pyrite-type SnO2 (Pa-3) | HSE06 hybrid DFT | calculated bandgap energy 2.55 eV [lab value: SnO2 (P42/mnm): band gap 3.6 eV (300 K, optical)]
ordered CdTe0.25Se0.25S0.5 (I-42m), V_Cd^{×} center | r²SCAN+rVV10 | total magnetic moment change ΔM upon vacancy formation 0.00 Bohr magnetons
BaSr3Bi2O (I4mm) | r²SCAN+rVV10 | elongation ratio of the Wulff shape 1 | area-weighted mean surface energy from the Wulff construction 0.64 J/m2
GaAsO3 (R-3) | HSE06 hybrid DFT | calculated Eg (direct) 5.16 eV
ThPtIn (P-62m) | r2SCAN meta-GGA | total magnetic moment per atom 0.00 μB/atom
CuAl3O6 (Pna21) | r2SCAN meta-GGA | bulk modulus B 210 GPa
TiNiRh2 (P4/mmm), (110) face | r2SCAN meta-GGA | WF 4.19 eV
K4PtO5 (C2) | r2SCAN meta-GGA | mass of O2 liberated in step 1 per unit mass of starting material 3.7 %
CaIn2Te4 (R-3m) | r²SCAN+rVV10 | volume per atom 36.4 A^3/atom
MoRe2As7 (I4/mmm), (112) face | RPBE | RPBE ΔE_ads(*H) -0.10 eV
Sc3Ru4Bi (Im-3m), (211) surface | r²SCAN+rVV10 | WF 4.04 eV
Mn4Pd (Immm) | r2SCAN meta-GGA | mean E_vac for a set of vacancies 1.50 eV
Hf8InSi8Sb4Te4 (Cmmm) | r²SCAN+rVV10 | volume per atom 21.6 A^3/atom
ZnHfN2 (R32) | r2SCAN meta-GGA | modulus of elasticity in shear 42 GPa | elastic modulus 114 GPa
Ca3CuAsSe2 (P6_3/mmc), (10-12) face | r²SCAN+rVV10 | E_surf 1.04 J/m2
Ge2NbMo2Te5 (I-42m) | HSE06 hybrid DFT | calculated bandgap energy 0.96 eV
Ti2Si (Fddd) | r2SCAN meta-GGA | bulk modulus B 144 GPa
Ta2V2WMo2As2 (I4/mmm) | r²SCAN+rVV10 | ρ 11.65 g/cm³ | cohesive energy per atom 6.14 eV/atom | electronic DOS g(EF) 0.50 per eV per atom
Mg7MnScGa8Al7O32 (P1) | r2SCAN meta-GGA | heat of formation -2.80 eV/atom
Ta6MoN7 (P31), (11-21) surface | r2SCAN meta-GGA | E_surf 3.07 J/m2
Zr10N11 (P-3m1) | r2SCAN meta-GGA | heat of formation -1.81 eV/atom
ordered K0.75Li0.25NbO3 (P4mm) | r2SCAN meta-GGA | volume per atom 12.9 A^3/atom
NbRh (Pmma) | r2SCAN meta-GGA | volume per atom 15.7 A^3/atom [lab value: NbRh (P4/mmm): volume 15.38 Å³/atom (diffraction)]
AcGe (Cmcm) | r2SCAN meta-GGA | heat of formation -0.80 eV/atom
ordered Ga0.5Al0.5N (Pmc2_1) | HSE06 hybrid DFT | calculated bandgap energy 4.42 eV
Ni12Ga4B (P4/mmm) | DFT (PBEsol) | volume per atom 10.8 A^3/atom
Zn2Ge3O8 (Pmn2_1), (010) face | r2SCAN meta-GGA | E_surf 1.02 J/m2
Li3Ba3YSc2O9 (C222_1), (110) face | r²SCAN+rVV10 | semi-local DFT ionization potential (IP) 4.00 eV | electron affinity at the semilocal level 0.57 eV
K5As4 (I4_1/a) | r²SCAN+rVV10 | modulus of elasticity in shear 8 GPa | elastic modulus 21 GPa
Bi8Ge3O18 (Cc) | r2SCAN meta-GGA | total magnetic moment per atom 0.00 μB/atom
Cd11Zn4AlPTe15 (Cm), (010) face | r2SCAN meta-GGA | E_surf 0.49 J/m2
Sc2V2C3 (C2/m) | r2SCAN meta-GGA | calculated bandgap energy 0.00 eV